Task: estimate the PBEsol result for hexagonal Sc2Ta2Al3 [No. 191].
Answer: V/N 17.8 Å³/atom

Task: estimate the CHGNet 0.3.0 (machine-learned potential) result for chalcopyrite copper gallium selenide (uniaxial strain ε = +3% along [110]).
Answer: V/N 22.6 Å³/atom
Measurements on unstrained CuGaSe2 (I-42d) find a volume of 21.76 Å³/atom (293 K, diffraction).

Task: estimate the PBE result for rhombohedral Ag3BSe3 [No. 167].
Answer: V/N 24.2 Å³/atom

Q: What does MACE-MPA-0 (machine-learned potential) give for LaYAl2O6 [R32]?
A: The V/N is 10.8 Å³/atom.

Q: What does SevenNet-l3i5 (machine-learned potential) give for orthorhombic ordered SrHf0.5Ti0.5O3 [No. 25]?
A: The V/N is 13.4 Å³/atom.

Task: estimate the LDA result for berthierite (FeSb2S4) (at 8 gigapascals).
Answer: V/N 17.1 Å³/atom
Experimentally, FeSb2S4 (Pnma) at ambient pressure has a volume of 21.65 Å³/atom (diffraction).

Task: estimate the PBE+D3(BJ) result for gamma-indium monoselenide.
Answer: V/N 29.3 Å³/atom

Q: What does PBE+D3 give for orthorhombic P (phosphorus) [No. 64]?
A: The V/N is 19.5 Å³/atom.
In the lab, P (Cmce) shows a volume of 19.03 Å³/atom (293 K, diffraction).